| Compound | Symmetry | System | Functional | Remark | Result | measured |
|---|---|---|---|---|---|---|
| MgZnO2 | P-4m2 | at 15 GPa | DD-r²SCANH | - | calculated smallest valence-to-conduction band gap at the same k-point 5.240 eV | MgZnO2 (alloy, P63mc): band gap 4.5 eV (film) |
| Pt₁₀SnGe | P-1, #2 | - | r2SCAN meta-GGA | - | average distance between Sn and its 12 nearest neighbours 2.822 Å | - |
| Ge₃Pb₂C₃ | Fmm2, #42 | - | DFT (PBEsol) | - | softest optical mode frequency at q = 0 (negative if unstable) 72.55 1/cm | - |
| K₂TlTaSe₄ | I-42m, #121 | under biaxial strain of -1.2% in the (001) plane | r2SCAN meta-GGA | - | static relative permittivity 12.6 | - |
| Ga₄C₃ | R-3m, #166 | - | DFT (PBEsol) | - | elastic constant C33 260.5 GPa; elastic constant C44 90.03 GPa; Poisson's ratio (Voigt–Reuss–Hill average) 0.219; polycrystalline longitudinal elastic wave velocity v_l 6.825 km s⁻¹; transverse sound velocity v_t of the polycrystalline aggregate 4.096 km s⁻¹; elastic-constant Debye temperature T_D 585.1 K | - |
| In3PAsSb | P3m1 | - | PET-MAD-S 1.6 (machine-learned potential) | - | E_form -0.29 eV/atom | - |
| MgZnPb₂Br₈ | C2/m, #12 | uniaxial strain ∥ [010]: -1.5% | DFT-LDA | - | calculated smallest valence-to-conduction band gap at the same k-point 2.842 eV | - |
| BeOsSi | I4mm, #107 | - | N12 | - | elastic constant C13 119.8 GPa; elastic constant C33 579.2 GPa; elastic constant C44 228.4 GPa; Poisson's ratio (Voigt–Reuss–Hill average) 0.189; polycrystalline longitudinal elastic wave velocity v_l 6.884 km s⁻¹; transverse sound velocity v_t of the polycrystalline aggregate 4.261 km s⁻¹ | - |
| MgCd4S2Te3 | R3m | - | PBEsol+D3(BJ) | - | E_form -0.48 eV/atom | - |
| Y₂PdGe | Amm2, #38 | - | DFT (PBEsol) | - | electronic DOS in a window of about ±0.2 eV centered on the Fermi energy 0.532 states/eV per atom; average electron speed at the Fermi level 3.271 10⁵ m/s; Hill shear modulus 38.19 GPa; VRH Young's modulus 100.1 GPa; Poisson's ratio (Voigt–Reuss–Hill average) 0.310; polycrystalline longitudinal elastic wave velocity v_l 4.550 km s⁻¹ | - |
| MoCu₃ | Pmmm, #47 | - | PET-OMat-S (machine-learned potential) | - | softest optical mode frequency at q = 0 (negative if unstable) 79.40 1/cm | - |
| FeCu4In | F-43m | - | DFT (PBEsol) | not the ground state | softest optical mode frequency at q = 0 (negative if unstable) 59.54 1/cm | - |